In the lab, MgTiO3 (R-3) shows a bulk modulus of 161 GPa (single crystal, high-pressure single-crystal X-ray diffraction). We ran DFT-PBEsol on MgTiO3 (space group Pm-3m) and found that its bulk modulus is 194 GPa. When cubic cadmium cobalt oxide CdCo<sub>3</sub>O<sub>4</sub> (space group Pm-3m) is calculated with PET-OMat-S (machine-learned potential) (remark: not the ground state), the bulk modulus is 151 GPa. We ran SevenNet-0 (machine-learned potential) on monoclinic Br<sub>2</sub>MnSb<sub>2</sub>V (space group Pm) (remark: doubtful: it relaxed to a cell whose proportions differ from the given one's by over 8%) and found that its bulk modulus is 25 GPa. We ran PET-OMat-S (machine-learned potential) on Li2InPTe (space group P4/mmm) and found that its bulk modulus is 39 GPa. We ran MACE-MPA-0 (machine-learned potential) on Cs3RbClI3 (space group R-3m) and found that its bulk modulus is 11 GPa. When rhombohedral scandium gallium aluminum oxide ScGa<sub>2</sub>AlO<sub>6</sub> (space group R3) is calculated with MACE-MPA-0+D3(BJ) (machine-learned potential), the bulk modulus is 202 GPa. When orthorhombic magnesium titanium boride MgTiB<sub>4</sub> (space group Pmmm) is calculated with SevenNet-0 (machine-learned potential), the bulk modulus is 202 GPa. We ran DFT-PBE on tetragonal ordered Cd<sub>0.5</sub>Hg<sub>0.5</sub>Se (space group P-4m2) and found that its bulk modulus is 43 GPa. We ran SevenNet-l3i5+D3(BJ) (machine-learned potential) on NaBiSe2 (space group R-3m) and found that its bulk modulus is 39 GPa. Experimentally, Al2CdS4 (defect chalcopyrite, I-4) has a bulk modulus of 44.6 GPa (second-order Birch-Murnaghan fit, high-pressure X-ray diffraction). We ran DFT-PBEsol on spinel Al<sub>2</sub>CdS<sub>4</sub> and found that its bulk modulus is 87 GPa. When Hg2Zn2S3Se (space group P3m1) is calculated with DFT-PBE, the bulk modulus is 54 GPa. We ran DFT-PBEsol on tetragonal C<sub>2</sub>SiTi (space group P-4m2) and found that its bulk modulus is 189 GPa. Experiment gives Ni (Fm-3m) a bulk modulus of 180 GPa (fcc). When cubic Ni (space group Fm-3m) is calculated with DFT-r2SCAN, the bulk modulus is 227 GPa. In the lab, Ag (Fm-3m) shows a bulk modulus of 100.7 GPa (fcc). When cubic Ag (space group Fm-3m) is calculated with DFT-r2SCAN, the bulk modulus is 104 GPa. We ran SevenNet-0+D3(BJ) (machine-learned potential) on monoclinic ordered Rb<sub>0.4</sub>K<sub>0.6</sub>Cl (space group C2/m) and found that its bulk modulus is 22 GPa. When tetragonal CaO<sub>2</sub>TeTi (space group P4/mmm) is calculated with DFT-PBE, the bulk modulus is 88 GPa. Experiment gives Tl (P63/mmc) a bulk modulus of 35.9 GPa (300 K). When bcc Tl is calculated with DFT-PBE, the bulk modulus is 27 GPa. Measurements on GeTe (R3m) find a bulk modulus of 38.7 GPa (rhombohedral, ceramic, 300 K, derived from ultrasonic sound velocities). When rhombohedral GeTe is calculated with DFT-PBE, the bulk modulus is 33 GPa. When half-Heusler MgPtSb (space group F-43m) is calculated with DFT-PBE, the bulk modulus is 89 GPa. Experiment gives ILi (NaCl structure, Fm-3m) a bulk modulus of 17.26 GPa (ultrasonic). We ran PET-OMAD-S (machine-learned potential) on hexagonal ILi and found that its bulk modulus is 14 GPa. We ran PBE+D3(BJ) on orthorhombic AsGaIn<sub>2</sub>N<sub>2</sub> (space group Imm2) and found that its bulk modulus is 102 GPa. We ran DFT-PBE on rhombohedral ordered Mg<sub>0.8</sub>Zn<sub>0.2</sub>O (space group R-3m) and found that its bulk modulus is 152 GPa. In experiments on Pt (Fm-3m), the bulk modulus is 277 GPa (isothermal). We ran DFT-PBE on cubic Pt (space group Fm-3m) and found that its bulk modulus is 253 GPa. Experimentally, ScAlO3 (Pnma) has a bulk modulus of 218 GPa (isothermal equation of state from diffraction to 5.2 GPa). We ran rigid-ion Morse (force field) on ScAlO3 (space group R3c) and found that its bulk modulus is 212 GPa. When hexagonal tungsten sulfide WS<sub>3</sub> (space group P6/mmm) is calculated with PET-OMAD-S (machine-learned potential), the bulk modulus is 76 GPa. We ran SevenNet-0 (machine-learned potential) on PdSe2 (space group Pa-3) and found that its bulk modulus is 73 GPa. When half-Heusler BiLiMg is calculated with PET-OMat-S (machine-learned potential), the bulk modulus is 30 GPa. We ran PBE+U on rhombohedral lanthanum lead tin oxide La<sub>2</sub>PbSnO<sub>6</sub> (space group R-3) and found that its bulk modulus is 85 GPa. When S2W (P63/mmc) is measured, the bulk modulus is 61 GPa. We ran GFN1-xTB (tight binding) on 3R-S<sub>2</sub>W (remark: doubtful: it relaxed to a cell whose proportions differ from the given one's by over 8%) and found that its bulk modulus is 62 GPa. When monoclinic titanium niobium oxide TiNbO<sub>4</sub> (space group P2<sub>1</sub>) is calculated with SevenNet-0 (machine-learned potential), the bulk modulus is 100 GPa. When orthorhombic GeO<sub>5</sub>W (space group Amm2) is calculated with PET-OMat-S (machine-learned potential), the bulk modulus is 166 GPa. We ran PET-OMAD-S (machine-learned potential) on In2Ga5N2Sb5 (space group Cm) (remark: doubtful: it relaxed to a cell whose proportions differ from the given one's by over 8%) and found that its bulk modulus is 61 GPa.